DFT results

| Formula | Space group | experimental value | Functional | Formation energy [eV/atom] |
|---|---|---|---|---|
| pseudocubic Si3P4 | P-43m | - | DFT (r2SCAN) | -0.14 |
| SrLaMgTaO6 | Pc | - | r2SCAN+rVV10 | -3.46 |
| Nd5Th3P8 | R-3m | - | r2SCAN+rVV10 | -1.81 |
| HgTi2O5 | Cmcm | - | hybrid DFT (HSE06) | -2.38 |
| monoclinic barium bismuth oxide | C2/m | - | r2SCAN+rVV10 | -2.07 |
| Ga4TiO8 | C2/m | - | DFT (r2SCAN) | -2.36 |
| osarsite (OsAsS) | - | - | r2SCAN+rVV10 | -0.45 |
| NbPtGe | Pnma | - | DFT (r2SCAN) | -0.58 |
| Ni2AlP | P2_1/c | - | DFT (r2SCAN) | -0.56 |
| FeCo4Al | P3m1 | - | DFT (r2SCAN) | -0.23 |
| cadmium metagermanate | C2/c | - | DFT (r2SCAN) | -1.64 |
| PbMg2O4 | Fd-3m | - | DFT (r2SCAN) | -2.14 |
| Chevrel-phase Mo3S4 | - | - | DFT (PBEsol) | -0.77 |
| calcium hexafluoroplumbate(IV) | Fm-3m | - | DFT (r2SCAN) | -2.90 |
| Li5Sr3Ag2 | P4/mbm | - | DFT (r2SCAN) | -0.10 |
| RbAgNb4P2S20 | P1 | - | HSEsol | -0.79 |
| η-AuSn4 | Ccce | AuSn4 (Aea2): formation enthalpy -39.5 kJ/mol, or -0.08188 eV/atom (solution calorimetry) | DFT (r2SCAN) | 0.03 |
| huntite-type erbium ferroborate | R32 | - | r2SCAN+U | -2.50 |
| Hf2VAl3 | P6_3/mmc | - | DFT (r2SCAN) | -0.46 |
| V3MoO6 | R3 | - | r2SCAN+rVV10 | -2.48 |
| Sm2CdSb4 | P-4m2 | - | DFT (r2SCAN) | -0.83 |
| BaSn2 | P6_3/mmc | - | DFT (r2SCAN) | -0.57 |
| manganese gallium oxide | Imma | - | r2SCAN+U | -2.10 |
| Sr2ZnO3 | C2/c | - | DFT (r2SCAN) | -2.53 |
| ZrTaN | P4/nmm | - | DFT (PBEsol) | -1.26 |
| Th2SbN2 | I4/mmm | - | DFT (r2SCAN) | -1.75 |
| Li4SrP2 | R-3m | - | DFT (r2SCAN) | -0.96 |
| Na2ZnGeO4 | Pc | - | r2SCAN+rVV10 | -1.92 |
| Sr2SeS | R-3m | - | r2SCAN+rVV10 | -2.43 |
| CaPd2Au3 | Cmmm | - | DFT (r2SCAN) | -0.44 |
| Pd5Se | C2/m | - | DFT (r2SCAN) | -0.10 |
| YTa2Os3 | P4/mmm | - | DFT (r2SCAN) | -0.37 |